Simulation summary

## CsCuF5 (Cmc2_1)
DFT-r2SCAN results
ρ: 3.95 g/cm3
E_hull (compound itself excluded from the hull): 7 meV atom⁻¹
cohesive energy of the solid: 3.17 eV/atom

## Ga2Te5 (I4/m)
r2SCAN+rVV10 results
calculated lowest direct bandgap: 1.21 eV
measured: Ga2Te5 (I4/m): smallest direct gap = 1.36 eV (film, optical absorption corrected for scattering)